First-principles data

Al$_{5}$P$_{4}$Sb (space group Imm2), at the lattice parameters of Ga$_{5}$P$_{4}$Sb / M06-SX / calculated bandgap energy: 1.1 eV
Lu$_{3}$AlC (space group Pm$\bar{3}$m), at the lattice parameters of Y$_{3}$AlC / DFT-HSE06 / calculated bandgap energy: 0.0 eV
Sc6SbAs2Se3 (space group C2/m) / HISS+SOC / calculated bandgap energy: 0.0 eV
Pd2Cl5F3 (space group Cm), -2.4% biaxial strain in the (001) plane / PBE0 / calculated bandgap energy: 2.0 eV
Mg3CdSSeTe2 (space group Cm), at 4 GPa / optB88-vdW / calculated bandgap energy: 1.7 eV
CsRhSe$_{2}$ (space group P$\bar{3}$m1) / DFT-HSE06 / calculated bandgap energy: 1.8 eV
HfV$_{3}$P$_{2}$ (space group I4mm), -1.5% (110) biaxial strain / DFT-PBEsol / calculated bandgap energy: 0.0 eV
Au$_{2}$Al$_{2}$SeS$_{3}$ (space group Cm) / WC / calculated bandgap energy: 2.0 eV
CdTl$_{4}$Sb$_{4}$Se (space group R3m) / DFT-HSE06 / calculated bandgap energy: 0.0 eV
α-gallium sesquioxide / DFT (LDA) / calculated bandgap energy: 2.8 eV [measured: band gap = 5.1 eV (α, corundum)]
Rb2PtSe2 (space group Immm) / B3LYP / calculated bandgap energy: 2.3 eV
dilithium peroxide (space group P$\bar{6}$2m), under uniaxial strain of +3% in the [1$\bar{1}$00] direction, other dimensions fixed / optB88-vdW / calculated bandgap energy: 1.7 eV [measured: unstrained LiO (P63/mmc): optical gap = 3.0 eV (powder, 295 K, UV/Vis diffuse reflectance)]
Cs2YbCl4 (space group I4/mmm) / DFT-HSE06 / calculated bandgap energy: 2.8 eV
BaCaCdAs$_{2}$ (space group Cmc2$_{1}$) / mBEEF / calculated bandgap energy: 1.2 eV
In$_{3}$BP$_{4}$ (space group P$\bar{4}$m2) / DFT-HSE06 / calculated bandgap energy: 1.0 eV
HfZrS2Te2 (space group Cm), +2% biaxial strain in the (100) plane / r2SCAN+D3(BJ)-ATM+SOC / calculated bandgap energy: 0.2 eV
Ga$_{2}$PSb (space group I$\bar{4}$2d), at the lattice parameters of In$_{2}$PSb / r2SCAN+rVV10 / calculated bandgap energy: 0.0 eV
CdZn3SeTe3 (space group Pmm2) / B1WC / calculated bandgap energy: 1.8 eV
CN (space group Pnnm), -4.5% biaxial strain in the (010) plane, other dimensions held / DFT-HSE06 / calculated bandgap energy: 5.8 eV
NbMoSeTe$_{3}$ (space group P3m1), +3% biaxial (0001) strain at constant perpendicular cell length / r2SCAN+rVV10 / calculated bandgap energy: 0.0 eV
CsNaPtH$_{2}$ (space group R3m) / WC / calculated bandgap energy: 2.1 eV
Y$_{2}$ZnAl$_{3}$ (space group P3m1), at the lattice parameters of Y$_{2}$ZnGa$_{3}$ / HSEsol+SOC / calculated bandgap energy: 0.0 eV
MgGe$_{2}$S$_{2}$Se (space group Immm) / r2SCAN0 / calculated bandgap energy: 1.8 eV
Cr3Si-type Ti$_{3}$Pt, -1% (111) biaxial strain / HSEsol+SOC / calculated bandgap energy: 0.0 eV [measured: unstrained Ti3Pt (Pm-3n): band gap = 0 eV (a metal, no gap)]